HSE06 hybrid DFT run on SrCaSi₂F₁₂ (#166) finished: calculated band gap = 10.1 eV
r2SCAN meta-GGA run on CoIr₂Be (#123) finished: largest atomic moment = 2.22 μB, magnetisation = 0.00 T, size of the spin polarisation at Fermi level = 0.00 %, lead of parallel spins over the best other order = -17.1 meV per magnetic atom
HSE06 hybrid DFT run on NaY(CO₃)₂ (#26) finished: volume = 12 Å³ per atom
r2SCAN meta-GGA run on CaMn₂As₂ (#139) finished: formation energy = -0.8 eV per atom
r2SCAN meta-GGA run on ZrB₈ (#166) finished: formation energy = -0.2 eV per atom
r2SCAN meta-GGA run on Ca4Ru3SbO14 (R-3m) finished: formation energy = -2.1 eV per atom
r2SCAN meta-GGA run on ZrTa₂Zn (#51) finished: formation energy = -0.1 eV per atom
r2SCAN meta-GGA run on Fe₃Al₄Si (#15) (remark: the magnetic order is undecided) finished: net magnetic moment = 0.6 μB per atom
r2SCAN meta-GGA run on HfW₄C₅ (#194) finished: shear modulus = 265 GPa, Young's modulus = 641 GPa
PBEsol+DMFT at 600 K with a fixed double counting, paramagnetic run on Cr₅S₈ (#12) finished: paramagnet's gap by DMFT = 0.0 eV, largest instantaneous local moment along one axis by DMFT = 3.23 μB, paramagnet's largest lasting local moment along one axis by DMFT = 2.95 μB
r2SCAN meta-GGA run on SrScO₂ (#31) (remark: the magnetic order is undecided) finished: largest atomic moment = 0.07 μB, magnetisation = 0.00 T, size of the spin polarisation at Fermi level = 0.00 %
r2SCAN+U run on MgNi2Mn3O8 (Imm2) finished: density = 4.94 g/cm³
r2SCAN meta-GGA run on NiBe3P2 (Pn-3m) finished: formation energy = -0.2 eV per atom
r2SCAN meta-GGA run on Nb12Mn3Ru (Pm-3m), (110) surface finished: surface energy = 2.3 J/m²
r2SCAN meta-GGA run on Cu2ZnO2 (Pca21) finished: density = 6.12 g/cm³, energy above competing phases = 49 meV/atom, cohesive energy = 3.90 eV/atom, states at Fermi level = 0.03 per eV per atom
r2SCAN+U+rVV10 run on Mo₂O₂BrCl₅ (#4) finished: density = 3.47 g/cm³, energy above competing phases = 23 meV/atom
r2SCAN meta-GGA run on LiScCr2Si2 (P4mm) finished: net magnetic moment = 0.0 μB per atom
r2SCAN meta-GGA run on Sc₂BiTe (#57), (2 1 1)-oriented surface finished: surface energy = 0.8 J/m²
r2SCAN meta-GGA run on SiO₂ (#62) finished: volume = 12 Å³ per atom [experiment: SiO2 (P3221): volume = 13.03 Å³/atom (diffraction)]
r2SCAN meta-GGA run on KSrGeNbO₆ (#194) finished: formation energy = -2.6 eV per atom
r2SCAN meta-GGA run on SrCO₃ (#171) finished: net magnetic moment = 0.0 μB per atom
r2SCAN+U run on Fe₂₁Ti₉O₄₀ (#1) finished: density = 4.80 g/cm³, energy above competing phases = 13 meV/atom
r2SCAN meta-GGA run on Al₂N (#156) finished: volume = 13 Å³ per atom
r2SCAN+rVV10 run on MoSiO₅ (#107) finished: formation energy = -2.2 eV per atom
r2SCAN meta-GGA run on Dy₂MgS₄ (#55) finished: bulk modulus = 79 GPa
r2SCAN+U run on CaMg₂VO₄ (#166) finished: largest atomic moment = 2.23 μB, magnetisation = 0.00 T, lead of parallel spins over the best other order = -178 meV per magnetic atom
r2SCAN meta-GGA run on LaCo2As2 (I4/mmm) finished: density = 7.82 g/cm³, energy above competing phases = 59 meV/atom, cohesive energy = 4.58 eV/atom, states at Fermi level = 0.52 per eV per atom
r2SCAN+DMFT at 600 K with a fixed double counting, paramagnetic run on ZrTiVMn2Ni (Cm), double counting: fixed, bands: r2scan, kelvin: 600 finished: paramagnet's gap by DMFT = 0.0 eV, mass enhancement by DMFT = 1.45, electronic heat capacity coefficient γ by DMFT, per formula unit = 23.4 mJ/(mol K²), paramagnet's largest lasting local moment along one axis by DMFT = 0.62 μB, largest instantaneous local moment along one axis by DMFT = 2.14 μB
the learned potential PET-MAD, at its own relaxed structure and not DFT's run on Zn₂TiO₄ (#148) finished: volume in a learned potential, at its own relaxed structure = 13.74 Å³ per atom, formation energy in a learned potential, at its own relaxed structures = -2.347 eV per atom, energy above rivals in a learned potential, at its own relaxed structures = 46 meV per atom [experiment: Zn2TiO4 (P4322): volume = 10.81 Å³/atom (diffraction); Zn2TiO4 (alloy, Fd-3m): formation enthalpy = -1652 kJ/mol (298.15 K, critical compilation of thermochemical measurements)]
r2SCAN meta-GGA run on BeH(BH₄) (#82), (1 0 0)-oriented surface finished: surface energy = 0.1 J/m²
r2SCAN meta-GGA run on MnCoNi₅Al₃ (#160) finished: largest atomic moment = 3.50 μB, magnetisation = 0.64 T, size of the spin polarisation at Fermi level = 16 %, lead of parallel spins over the best other order = 5 meV per magnetic atom
r2SCAN+rVV10 run on In₂AlAsP₂ (#36) finished: density = 4.46 g/cm³, energy above competing phases = 32 meV/atom, cohesive energy = 3.65 eV/atom